Calculations on the (11-20) surface of NaCrSe2 [R-3m] (5.5 Å film) with LDA yield a net magnetic moment μ of 0.75 Bohr magnetons per atom.
Calculations on a neutral silicon-site vacancy in GeSiO₄ [P2₁2₁2, orthorhombic] (24-atom cell) with PBE yield a net magnetic moment of the simulation cell (spin only) of 4 μB and a largest local spin magnetic moment μ_spin of 0.477 μB.
With WC, we obtain for the (110) surface of zincblende gallium phosphide [F4̄3m, cubic] (5.8 Å film) an ionization potential (IP) of 5.41 eV. When the (110) surface of GaP (F-43m) is measured, the ionisation energy is 6.01 eV ((110) face).
With r²SCAN+rVV10, we obtain for manganese selenide [R3̄m, rhombohedral] a calculated largest energy gap near the Fermi level of 1.464 eV and a calculated energy separation between the highest filled and lowest empty states of 1.464 eV. Experiment gives MnSe (NaCl type, Fm-3m) a band gap of 2.5 eV.
With HSE06, we obtain for a (110) film of TiSnS4 (about 8 Å thick (on the ordered crystal's own axes), with Se for the outermost S) an ionization potential (IP) of 6.55 eV.
With LDA, we obtain for the (110) surface of Cd₃SeS₂ [Cmc2₁, orthorhombic] (12.6 Å film) a calculated band gap of 1.35 eV.
With revPBE, we obtain for the (101̄0) surface of Ti₃CN₂ [P3̄m1, trigonal] (5.2 Å film) a WF of 3.36 eV.
With vdW-DF-C09, we obtain for the (100) surface of CdSn₂O₃ [C2/m, monoclinic] (9.1 Å film) a CBM depth below vacuum of 2.93 eV.
Calculations on Mo substituting for Mn in Mn2AlB2 MAB phase [Cmmm] (1 in 10) with PET-OMat-S (machine-learned potential) yield a substitutional energy of 0.48 eV.
Calculations on the (101̄0) surface of hafnium nitride [P6₃/mmc, hexagonal] (10.8 Å film) with WC (remark: doubtful: it includes the strain energy of another functional's geometry) yield a γ_surf of 2.38 J/m².
With HSE06, we obtain for the (100) surface of ZrTiO4 [Pmn21] (7.8 Å film) a CBM depth below vacuum of 2.95 eV.
Calculations on the (010) surface of MoFeAl₆ [C2/m, monoclinic] (3.6 Å film) with PBEsol (remark: doubtful) yield a γ_surf of 1.71 J/m².